Calculated properties

compound	space group	case	theory	calculated bandgap [eV]	expt.
chalcopyrite CuBS₂	-	+1.12% shear strain between [110] and [001]	HSE	2.77	unstrained CuBS2 (I-42d): band gap 3.61 eV (powder, UV-Vis diffuse reflectance)
RbO₄Cl	P4₂/nmc, tetragonal	-	LDA	5.42	-
TaP2BiO10	Cm	at 8 GPa	r²SCAN	0.00	-
PbBi₂S₄	R3̄m, rhombohedral	-3% biaxial strain in the (0001) plane	evGW@r2SCAN	1.39	-
C7H5Br2NO2	P-1	+1.5% uniaxial strain along [001]	HSE06+D3(BJ)	3.75	-
LaYO3	Imma	+2% biaxial strain in the (100) plane	DD-r2SCANH	5.77	-
Mo₅Cr	C2/m, monoclinic	-0.5% uniaxial strain along [010]	GGA-PBEsol	0.00	-
Tl₄MnSnF₁₂	R3̄m, rhombohedral	at 4 GPa	HSE	2.76	-
SrCuO₂	Cmmm, orthorhombic	-	HLE17	0.00	SrCuO2 (Cmcm): optical gap 1.42 eV (roughly, for light polarised along the Cu–O chains, at 300 K, by optical absorption and photoreflectance, on a single crystal)
HfTaNb	P3m1, trigonal	-	HSE	0.00	-
Ag2HgSnSTe3	Cm	-0.8% biaxial strain in the (010) plane	HSE	0.44	-
Ga₂ScAl₃N₄P₂	Cm, monoclinic	-	r2SCAN+rVV10	0.28	-
In₃AlN₂As₂	Cm, monoclinic	-	HSE	0.00	-
CsGaTe₂	Ama2, orthorhombic	+0.75% shear strain between [100] and [001]	r²SCAN	1.74	-
simple hexagonal Si	P6/mmm	-	HSE	0.00	Si (diamond structure, Fd-3m): band gap 1.12 eV
ordered Mg₀.₂₅Hg₀.₇₅S	R3m, rhombohedral	+2.4% biaxial strain in the (0001) plane, other dimensions held	M06-SX	1.00	-
Fe₃PtNi₄	C2/m, monoclinic	-4.5% biaxial strain in the (010) plane	HSE	0.00	-
Ta₃Ir₃Cu₄	P3m1, trigonal	-	GGA-PBEsol	0.00	-
C2H4O2SSe	Pc	-2% uniaxial strain along [010]	DD-PBE0	6.00	-
PdPt2Si4	R-3m	-	HSE	0.00	-
C₁₈H₁₂N₂O₂	C2, monoclinic	at 2 GPa	HISS	3.79	-
C26H20N2O4Te4	C2/c	-	HSE06+D3(BJ)	1.16	-
C₁₀H₁₆N₂O₈Pd	P1, triclinic	at 1 GPa	evGW0@PBEsol	5.63	-
C₄H₅N₂O₃P	P2₁/c, monoclinic	at 2 GPa	r²SCAN	2.64	-